Simulation summary

| formula | space group | case | theory | remark | result | experimental value |
|---|---|---|---|---|---|---|
| Be₄Se₃O | P4̄3m, no. 215 | uniaxial [110] strain of -2% | SOGGA11-X | - | calculated direct band gap 4.361 eV | - |
| HgO (mercuric oxide) | Pm3̄n, no. 223 | - | r2SCAN | - | D_calc 8.268 g cm⁻³; mean distance to the closest neighbouring atom 2.259 Å; a-axis length 6.391 Å; avg. NN distance at the Hg site (4 neighbors) 2.259 Å | HgO (Pnma): density = 11.14 g/cm³ (298 K) |
| alpha-lithium iodate | - | at a pressure of 5 GPa | GLLB-SC | - | calculated VBM–CBM gap 5.63 eV | LiIO3 (P63) at ambient pressure: band gap = 4.43 eV (experimental indirect gap at room temperature) |
| ordered Cs₀.₂K₀.₈H | C2/m, no. 12 | - | r2SCAN | - | total (electronic + ionic) dielectric constant 8.5 | - |
| KRbRuO₂Cl₄ | I4̄m2, no. 119 | - | vdW-DF-cx | - | calculated VBM–CBM gap 1.41 eV | - |
| Co₂HfV | P4/mmm, no. 123 | - | PBEsol | - | DOS within ~0.4 eV of E_F 1.070 states/eV per atom; near-E_F spin polarization 49.02 %; ω_max(Γ) of the simulation cell 238.2 cm⁻¹; max. atomic spin moment m_s 1.062 μ_B; excess enthalpy over a mechanical mixture of Pm3̄m CoV and Pm3̄m CoHf 77.59 meV atom⁻¹ | - |
| In₄SbBi₃ | P4̄3m, no. 215 | - | r2SCAN | - | V/N 37.7 Å³ per atom | - |
| RuCu | P4mm, no. 99 | - | vdW-DF | - | ΔE_f 0.22 eV/atom | - |
| Sc4O4I3Br | Cm | - | r²SCAN+D3(BJ) | - | lowest zone-center optical phonon frequency (negative if imaginary) 26.09 cm⁻¹ | - |
| BeMg₂CdTe₄ | Cm, no. 8 | - | r2SCAN | - | hole conductivity effective mass (directional harmonic mean) 0.382 m₀; ω_max(Γ) of the simulation cell 423.3 cm⁻¹; excess enthalpy over a mechanical mixture of Cm BeCd₃Te₄ and Cm BeMg₃Te₄ 2.130 meV atom⁻¹ | - |
| Nb2Ge | P4/nmm | - | PBEsol | - | ΔE_f -0.42 eV/atom | - |
| Na₂CaHfTe₄ | P2/m, no. 10 | at a pressure of 2 GPa | PET-MAD-S 1.6 (machine-learned potential) | - | V/N 28.7 Å³ per atom | - |
| MnFe₂Al | Fm3̄m, no. 225 | - | PBEsol+DMFT | not the ground state | largest screened d-shell local moment in the paramagnetic phase 2.797 μ_B; max. instantaneous d moment 3.143 μ_B | - |
| ScIrFeGa | F4̄3m, no. 216 | - | BEEF-vdW | - | second-order elastic constant C12 127.9 GPa; second-order elastic constant C44 81.04 GPa; max. atomic spin moment m_s 1.016 μ_B; Poisson's ratio (Hill) 0.323; aggregate compressional wave velocity V_P 4.853 km/s; v_t (polycrystal) 2.483 km/s | - |
| BaSnZnSb₂ | Cmc2₁, no. 36 | - | HSE06 | - | ΔE_f -0.53 eV/atom | - |
| La₂O₂Se (lanthanum oxyselenide) | P3̄m1, no. 164 | - | PBEsol | - | lowest zone-center optical phonon frequency (negative if imaginary) 104.6 cm⁻¹; directionally averaged lattice thermal conductivity κ_L at 300 K 10.77 W/m-K; phonon thermal conductivity perpendicular to the c-axis at 300 K 11.46 W/m-K; lattice thermal conductivity in the c direction at 300 K 9.409 W/m-K; mean phonon thermal conductivity κ_ph at 300 K, excluding phonon-isotope scattering 11.00 W/m-K | - |